TaMo3S8 [Imm2]
functional: GFN1-xTB (tight binding)
remark: doubtful: it relaxed to a cell whose proportions differ from the given one's by over 8%
bulk modulus B_0: 56 GPa

InScAl2N4 [P3m1]
functional: DFT-PBE
bulk modulus B_0: 155 GPa

LuAgSb4O12 [P-1, triclinic]
functional: PET-MAD-S 1.6 (machine-learned potential)
bulk modulus B_0: 101 GPa

Ti6BSnSi [P-6, hexagonal]
functional: PET-OMat-S (machine-learned potential)
bulk modulus B_0: 131 GPa

Zn2InAl3O8 [R-3m]
functional: SevenNet-0 (machine-learned potential)
bulk modulus B_0: 168 GPa

rock-salt ScBi [Fm-3m]
functional: DFT-PBE
bulk modulus B_0: 59 GPa

NiB [Pm-3m, cubic]
functional: PET-OMat-S (machine-learned potential)
bulk modulus B_0: 277 GPa

BaSrZrTiO6 [P4/n, tetragonal]
functional: rigid-ion Morse (force field)
remark: doubtful
bulk modulus B_0: 171 GPa

Ac2ZnGe [Fm-3m, cubic], with the lattice vectors of Ac2ZnSn
functional: PET-OMat-S (machine-learned potential)
bulk modulus B_0: 32 GPa

Ta2NbN3 [Imm2, orthorhombic]
functional: PET-MAD-S 1.6 (machine-learned potential)
bulk modulus B_0: 272 GPa

MgZnTi2O6 [C2/c, monoclinic]
functional: SevenNet-l3i5 (machine-learned potential)
bulk modulus B_0: 54 GPa

HfSi5Ge6 [C2, monoclinic]
functional: SevenNet-l3i5 (machine-learned potential)
bulk modulus B_0: 73 GPa

Ta2NbSi3C6 [P3m1, trigonal]
functional: PET-OMAD-S (machine-learned potential)
bulk modulus B_0: 203 GPa

orthorhombic Cd2SnO4
functional: MACE-MPA-0 (machine-learned potential)
bulk modulus B_0: 136 GPa

In4PAs2Sb [Pmm2, orthorhombic]
functional: DFT-PBEsol
bulk modulus B_0: 54 GPa

Na3As [P63/mmc, hexagonal]
functional: DFT-PBE
bulk modulus B_0: 23 GPa
experimental value: bulk modulus = 24.5 GPa (α)

bcc W
functional: TPSS
bulk modulus B_0: 321 GPa
experimental value: bulk modulus = 308 GPa (bcc, earlier compression experiment)

GaGe [F-43m], on the lattice of SnGe
functional: DFT (LDA)
bulk modulus B_0: 20 GPa

NbSF2 [P4/mmm, tetragonal]
functional: revPBE
bulk modulus B_0: 100 GPa

alpha-SrSi2
functional: PET-OMAD-S (machine-learned potential)
bulk modulus B_0: 58 GPa
experimental value: bulk modulus = 50.3 GPa (SrSi2 type)

LaRu2FeO6 [R3, rhombohedral]
functional: PET-OMat-S (machine-learned potential)
bulk modulus B_0: 169 GPa

cubic PdSe2
functional: SevenNet-0 (machine-learned potential)
bulk modulus B_0: 73 GPa

HgZn4S3Se2 [R3m, rhombohedral]
functional: DFT-PBE
bulk modulus B_0: 62 GPa

Mg2SeTe [R3m]
functional: DFT-PBEsol
bulk modulus B_0: 41 GPa

Ta2Zr2C3Si [R3m]
functional: PET-OMAD-S (machine-learned potential)
bulk modulus B_0: 199 GPa

NaAu3Se2 [P-3m1, trigonal]
functional: vdW-DF-cx
bulk modulus B_0: 29 GPa

TiO2 [Pnma]
functional: DFT-PBEsol
bulk modulus B_0: 72 GPa
experimental value: TiO2 (rutile, P42/mnm): bulk modulus = 217.1 GPa

Ti4CN3 [Pmmm, orthorhombic]
functional: MACE-MPA-0 (machine-learned potential)
bulk modulus B_0: 271 GPa

SrCaMn2O6 [Fm-3m]
functional: DFT-PBEsol
remark: not the ground state
bulk modulus B_0: 191 GPa

Hg6S5Se [P3m1]
functional: DFT (LDA)
bulk modulus B_0: 65 GPa

InAlSb2 [R3m]
functional: PET-OMat-S (machine-learned potential)
bulk modulus B_0: 43 GPa

cubic InN
functional: r2SCAN+rVV10
bulk modulus B_0: 142 GPa
experimental value: InN (P63mc): bulk modulus = 125.5 GPa (powder, x-ray diffraction in a diamond-anvil cell)